{"formula": "AgAu", "sg": "P4/nmm", "case": "2 + 2 superlattice", "xc": "LDA", "volume [Å³/atom]": 17}
{"formula": "CsSbS2", "sg": "R3m", "xc": "HSE06", "mean electron mass [m_e]": 0.24}
{"formula": "Ir2GaGe", "sg": "Pmc2_1", "case": "1/1 superlattice", "xc": "r2SCAN", "energy of formation [eV/atom]": -0.4}
{"formula": "SrYO2Br", "sg": "I4mm", "xc": "r2SCAN", "hole mass (harmonic mean over directions) [m_e]": 2.395}
{"formula": "RbAlBiH", "sg": "R3m", "xc": "HSE06", "computed band gap [eV]": 1.3}
{"formula": "rock-salt KBr", "xc": "PBEsol", "volume [Å³/atom]": 35, "observed": "volume 35.69 Å³/atom (diffraction)"}
{"formula": "FeCl2", "case": "ultrathin sheet, parallel-stacked bilayer, Cl on top of Fe", "xc": "r²SCAN+rVV10", "density of states within about 0.2 eV of the Fermi level [states/eV per atom]": 0.721, "spin polarisation near the Fermi level [%]": -100, "largest spin moment on one atom [μB]": 3.610, "binding energy of the two layers [J/m²]": 0.213}
{"formula": "Al4Se3STe2", "sg": "Cm", "xc": "PBEsol", "volume [Å³/atom]": 27}
{"formula": "CsSnClBr2", "sg": "Amm2", "xc": "r2SCAN", "mean electron mass [m_e]": 0.09}
{"formula": "Fe4Ti2SiGe", "sg": "P4/mmm", "case": "1/1 superlattice", "xc": "PBEsol", "remark": "doubtful: the gap is so narrow that the bands may be inverted", "hole mass (harmonic mean over directions) [m_e]": 0.294}
{"formula": "MgCu2SnSe2S2", "sg": "P2", "case": "1 + 1 superlattice", "xc": "LDA", "volume [Å³/atom]": 21}
{"formula": "chalcopyrite ZnSnAs2", "sg": "I-42d", "xc": "evGW@r²SCAN", "computed band gap [eV]": 0.7, "observed": "band gap 0.59 eV (single crystal)"}